Calculations on the (11-20) surface of Hg2Mg3S4Se (space group R3m) (8.2 Å film) with RPBE yield a surface energy per unit area of 0.32 J m⁻².
With HSE06, we obtain for a (001)-oriented CuTaS3 surface (space group Pnma) (11.7 Å thick layer) a calculated energy gap of 1.21 eV. Experiment gives CuTaS3 (Pnma) an optical gap of 1.0 eV (roughly, at an unstated temperature, by diffuse reflectance, on a powder).
Calculations on Zn6Se3TeS2 (space group P2) with PBE+D3(BJ) yield a CBM effective mass of 0.09 m_e.
With PBE0@PBE, we obtain for a (100)-oriented GeSi5 surface (space group Imm2) (7.8 Å thick hydrogen-passivated film) a calculated min. direct gap of 2.552 eV.
With RPBE, we obtain for WN (space group P63mc) a N(E) within ~0.4 eV of EF of 0.657 states/eV per atom.
With PBEsol, we obtain for CoNi4Si5 (space group Cmmm) a N(E) within ~0.4 eV of EF of 0.356 states/eV per atom.
Calculations on a neutral vacant titanium site in TiMoN2 (space group P-3m1) (supercell of 36 atoms) with r2SCAN yield a N(E) within ~0.4 eV of EF of 0.451 states/eV per atom.
Calculations on In4TeSeS2 (space group P3m1) with PBE+D3(BJ) yield an a of 4.035 Å, a unit-cell parameter c of 16.49 Å, a ρ_calc of 5.214 g/cm³, an average nearest-neighbor distance ⟨dNN⟩ of 2.650 Å and an In–neighbour distance averaged over the 4 closest atoms of 2.687 Å.
With WC, we obtain for a (11-20)-oriented GaInO3 surface (space group R3c) (7.9 Å thick layer) (remark: doubtful: it includes the strain energy of another functional's geometry) a surface energy per unit area of 1.32 J m⁻².
Calculations on In3AlGa2N6 (space group Cm) with PBE yield a hole eff. mass (directional harmonic avg.) of 0.247 m_e and an alloy formation enthalpy from the Cm parent compounds InGaN2 and InAlN2 of -1.350 meV per atom.
Calculations on a thin (110)-oriented layer of BPC2 (~11 Å slab cut parallel to {112} of the tetragonal parent structure, with In occupying the outermost B sites) with LDA yield an electron affinity (EA) of 4.68 eV.
With PET-OMat-S (machine-learned potential), we obtain for a neutral cobalt-on-iron antisite (next to 3 Co, 6 Fe, 3 Ni and 2 Pt) in Fe3CoPtNi (space group P3m1) (36-atom supercell, referenced to the pure elements) a formation energy of -0.10 eV.
With LDA, we obtain for NiCo2S4 (space group I41/amd) a N(E) within ~0.4 eV of EF of 0.500 states/eV per atom.
With PBE, we obtain for a (11-20)-oriented InGaNAs surface (space group P3m1) (3.8 Å thick layer) an electron affinity (EA) of 3.63 eV.
With PBE, we obtain for a (11-20)-oriented surface of Li3Sb (lithium antimonide) (space group P63/mmc) (11.4 Å thick layer) (remark: doubtful: it includes the strain energy of another functional's geometry) a surface energy per unit area of 0.65 J m⁻².
With PET-OMat-S (machine-learned potential), we obtain for a neutral cobalt-on-silicon antisite in MnFeCoSi (space group F-43m) (32-atom supercell, referenced to the pure elements) a formation energy of 1.83 eV.
Calculations on a (001)-oriented epsilon-iron monosilicide surface (space group P213) (4.4 Å thick layer) with r2SCAN yield a workfunction of 4.34 eV.
Calculations on Ti2TaNbC4 (space group R3m) with rev-vdW-DF2 yield a N(E) within ~0.4 eV of EF of 0.301 states/eV per atom.
Calculations on a neutral niobium-on-tungsten antisite (site 2 of 2) in NbW2MoS8 (space group P3m1) (supercell of 36 atoms) with rev-vdW-DF2 yield a N(E) within ~0.4 eV of EF of 0.265 states/eV per atom.
Calculations on HfZrC2 (space group R-3m) with PBEsol yield an a of 3.279 Å and a unit-cell parameter c of 16.07 Å.
Calculations on a (110)-oriented surface of Cu (copper) (5.0 Å thick layer) with PET-OMAD-S (machine-learned potential) yield a surface energy per unit area of 1.96 J m⁻². In experiments on Cu (Fm-3m), the mean surface energy is 1.67 J/m² (near melting point).
Calculations on a (10-10)-oriented 2H-indium arsenide surface (11.2 Å thick layer) with PBE+D3(BJ) yield an electron affinity (EA) of 4.23 eV. In the lab, InAs (phase not stated) shows an electron affinity of 4.9 eV (vacuum-cleaved surface).
With LDA, we obtain for a (100)-oriented FeB-type zirconium monogermanide surface (7.0 Å thick layer) a workfunction of 3.07 eV.
Calculations on Ti substituting for Hf in Hf2CN (space group P-3m1) (1 in 18) with r2SCAN yield an a of 3.176 Å, a unit-cell parameter c of 5.487 Å, an average distance from the dopant site to its 6 nearest neighbors of 2.260 Å and a lattice volume change on a per-atom basis of -0.876 %.